When Ga2In2N3As in Pm (+1.5% uniaxial strain parallel to [100]) is calculated with SCAN, the ΔE vs. the undeformed cell is 2.271 meV per atom and the σ_uniaxial (tensile > 0) is 3.200 GPa.
When ordered WSe0.75Te1.25 in P3m1 is calculated with rev-vdW-DF2, the lattice parameter a is 3.446 Å, the lattice parameter c is 27.43 Å, the volumetric mass density is 9.479 g/cm3, the mean nearest-neighbour distance is 2.647 Å, the d_min(W–first shell) is 2.567 Å and the maximum distance from W to its first-shell neighbors is 2.732 Å.
When Sn2Au3Ni3 in Pmm2 is calculated with optB88-vdW, the E_form is 0.1 eV per atom.
We ran PBE on Mn3FeTe4 in C2/m and found that its net magnetization is 0.1 Bohr magnetons per atom.
Experiment gives Cs2O (R-3m) at ambient pressure a smallest direct gap of 2.2 eV (powder, 4.2 K, optical absorption). When anti-CdCl2-type caesium oxide in R-3m (under 2 GPa pressure) is calculated with PBEsol, the calculated minimum vertical band gap is 2.336 eV.
We ran PET-MAD-S 1.6+D3(BJ) (machine-learned potential) on lanthanum dititanate pyrochlore ((110) biaxial strain, ε = +3%) and found that its ΔE vs. the undeformed cell is 23.17 meV per atom and its mean biaxial stress (tension positive) is 9.206 GPa.
As measured, VSrO3 (Pm-3m) has a volume of 11.35 Å³/atom (diffraction). When cubic VSrO3 (collinear AFM, moments changing sign from one (111) plane to the next) is calculated with PBEsol, the average volume per atom is 11 Å3/atom.
When YbBaPBr in R3m is calculated with PET-OMat-S (machine-learned potential) (remark: doubtful: it relaxed to a cell whose proportions differ from the given one's by over 8%), the average volume per atom is 29 Å3/atom.
We ran PW91 on SrPbHf2O6 in Amm2 and found that its direction-averaged hole mass m_h (harmonic mean) is 0.675 m_0.
When ZrPbSi2O8 in Pmmm (at 7.5 GPa) is calculated with PBE, the lattice parameter a is 3.002 Å, the unit cell dimension b is 6.489 Å, the lattice parameter c is 6.610 Å, the volumetric mass density is 6.223 g/cm3 and the mean nearest-neighbour distance is 1.894 Å.
We ran PBE+D3(BJ) on MoTiS4 in P-6m2 and found that its E_form is -1.1 eV per atom.
We ran MACE-MPA-0 (machine-learned potential) on SnZnCdO4 in Pmma and found that its lowest optical phonon frequency at Γ (imaginary shown as negative) is 50.17 cm⁻¹.